YFe3NiC (P6/mmm) by PBE => cell volume per atom 12.4 Å3/atom
Ge2SiC (Pmm2), at 5 GPa by PBE => computed band gap 0.00 eV
NbCr2N3 (Immm, #71) by vdW-DF-cx => computed band gap 0.00 eV
BaSr2O3 (P-3m1) by RPBE => cell volume per atom 19.6 Å3/atom
Pb2Y2O7 (Fd-3m, #227) by r2SCAN => ΔHf -2.05 eV atom⁻¹
MgCd2Se3 (P3m1, #156), +3% uniaxial deformation along [1-100] by PBEsol => mean strain normal to the load axis -1.067 %
Ir5CoAl6 (Cmmm), +2% uniaxial strain along [100] by PBE => lattice constant a 4.326 Å, b lattice parameter 12.68 Å, unit-cell edge length c 5.933 Å, mass per unit volume 12.06 g/cm³, average distance from each atom to its closest neighbor 2.555 Å, minimum distance from Co to its nearest neighbors 2.533 Å
AuYS2O8 (Amm2, #38) by MACE-MPA-0 (machine-learned potential) => GH 10.81 GPa, VRH Young's modulus 29.58 GPa, Poisson's ratio (Voigt–Reuss–Hill average) 0.368, longitudinal wave speed cL in a polycrystal 3.458 km s⁻¹, vt (polycrystal) 1.578 km s⁻¹, θD^el 213.6 K
BaSrTi2O6 (BST50) (Fm-3m, #225), +0.75% uniaxial deformation along [111] by PET-OMat-S (machine-learned potential) => energy difference ΔE with respect to the unstrained lattice 0.623 meV per atom, stress along the uniaxial loading direction (positive for tension) 2.071 GPa
Li2O (lithium oxide) (Fm-3m, #225) by SevenNet-l3i5 (machine-learned potential) => cell volume per atom 8.4 Å3/atom [expt.: volume = 8.22 Å³/atom (diffraction)]
TaYSe4 (P-6m2, #187) by r²SCAN+D3(BJ) => electronic density of states near the Fermi level (within about 0.2 eV) 1.069 states/eV per atom
Ni2OSBr2 (Pmm2, #25), pressurized to 3 GPa by rev-vdW-DF2 => cell volume per atom 17.2 Å3/atom
CoAgCu2 (P4/mmm), at 7.5 GPa by LDA => total magnetic moment per atom 0.36 μB/atom
MgCdSe2 (I-42d) by HSE06 => computed Eg (direct) 2.587 eV
Ni3Pt3CoMn (P-4m2, #115), (001) plane strained biaxially by -0.75% by PET-OMat-S (machine-learned potential) => cell volume per atom 12.9 Å3/atom
PtPdBr8 (Imm2) by PET-MAD-S 1.6 (machine-learned potential) => ΔHf -0.38 eV atom⁻¹
TaScBa2O6 (P4/mmm, #123), P4/mmm ordering, 67% unlike pairs by RPBE (remark: doubtful: it includes the strain energy of another functional's geometry) => ΔHf -2.97 eV atom⁻¹
chalcopyrite SnMgP2 by PBE => electron band mass 0.13 m_0
Ni6CoPd (R-3m, #166), pressurized to 10 GPa by PBEsol => electronic density of states near the Fermi level (within about 0.2 eV) 1.507 states/eV per atom, spin polarization near the Fermi level -61.90 %, highest spin magnetic moment among all atomic sites 1.843 Bohr magnetons
ZrHfSe2Te2 (Pm, #6), +2% uniaxial deformation along [010] by r2SCAN => electronic density of states near the Fermi level (within about 0.2 eV) 0.126 states/eV per atom
GaN (gallium nitride) (P6_3/mmc, #194) by rev-vdW-DF2 => mass per unit volume 4.412 g/cm³, average distance from each atom to its closest neighbor 1.848 Å, lattice constant a 3.201 Å, unit-cell edge length c 7.101 Å, average distance from the Ga site to its 3 nearest neighbors 1.848 Å [expt.: GaN (wurtzite, P63mc): density = 6.15 g/cm³]
beta-silicon nitride by PBE0@PBE => computed band gap 6.42 eV [expt.: Si3N4 (c (cubic), Fd-3m): band gap = 4.8 eV]
Rb2GeSe3 (C2/m), -0.8% uniaxial strain along [001] by LDA => directionally averaged hole effective mass (harmonic mean) 1.371 m_0
Al4Tb (Imma, #74) by PBEsol => lattice constant a 4.394 Å, b lattice parameter 6.159 Å, unit-cell edge length c 13.62 Å, mass per unit volume 4.810 g/cm³, average distance from each atom to its closest neighbor 2.757 Å, minimum distance from Al to its nearest neighbors 2.608 Å [expt.: Al4Tb (phase not stated): density = 4.661 g/cm³ (X-ray density)]
GdGa3O6 (Cm) by PBEsol => directionally averaged hole effective mass (harmonic mean) 1.491 m_0, highest spin magnetic moment among all atomic sites 6.769 Bohr magnetons
Ga2In2P3As (Pmm2, #25), -2% uniaxial deformation along [100] by LDA => electron band mass 0.05 m_0
VTaS5 (Pm, #6), pressurized to 12 GPa by PBEsol => electronic density of states near the Fermi level (within about 0.2 eV) 0.594 states/eV per atom
zinc-blende Si0.5Ge0.5 by r2SCAN (remark: without LO-TO splitting) => highest-frequency Γ mode without LO–TO splitting 416 cm^-1 [expt.: Si0.5Ge0.5 (diamond-type random alloy, Fd-3m): highest zone-centre phonon = 490 cm⁻¹ (film, 300 K, Raman scattering)]
HgCs2Te (Fm-3m, #225) by PBEsol => ΔHf -0.75 eV atom⁻¹
ordered GaSe0.25S0.75 (Pm, #6) by PBEsol => computed Eg (direct) 1.944 eV
Ni3PdCo3Fe (P-4m2, #115) by EAM (force field) => single-crystal elastic constant C44 96.78 GPa, Poisson's ratio (Voigt–Reuss–Hill average) 0.337, longitudinal wave speed cL in a polycrystal 5.103 km s⁻¹, vt (polycrystal) 2.530 km s⁻¹, θD^el 372.9 K
AlGa2B3N6 (P3m1, #156) by PET-OMat-S (machine-learned potential) => single-crystal elastic constant C44 121.2 GPa